First-principles data

Crystal, Space group, Case, Method, Result, experimental value
AgAlS2 (100), #33, film thickness 9.9 Å, r2SCAN+D4, "calculated direct gap Eg,dir 2.284 eV", "bulk AgAlS2 (I-42d): band gap = 3.13 eV (single crystal, room-temperature gap)"
BeO (110), #216, film thickness 5.4 Å, LAK, "calculated direct gap Eg,dir 6.292 eV", "bulk BeO (wurtzite, P63mc): band gap = 10.6 eV"
GaSF, Pnnm, "sheet, 3 layers", r2SCAN+D3(BJ), "calculated direct gap Eg,dir 4.014 eV", -
BeZn2S3 (010), #44, film thickness 11.0 Å, r2SCAN+D3(BJ)-ATM, "calculated direct gap Eg,dir 3.512 eV", -
LiAlH4, #88, -, PBEsol+D3(BJ), "calculated direct gap Eg,dir 3.735 eV", -
ZnSe (11-20), #160, film thickness 9.9 Å, HSE06, "calculated direct gap Eg,dir 2.930 eV", "bulk ZnSe (zincblende, F-43m): band gap = 2.7 eV (298 K)"
KNa2P (110), #225, film thickness 12.7 Å, HSE06, "calculated direct gap Eg,dir 0.927 eV", -
Pb5CdS6, #164, -, HISS+SOC, "calculated direct gap Eg,dir 0.728 eV; mh* (harmonic average over directions) 0.172 m₀", -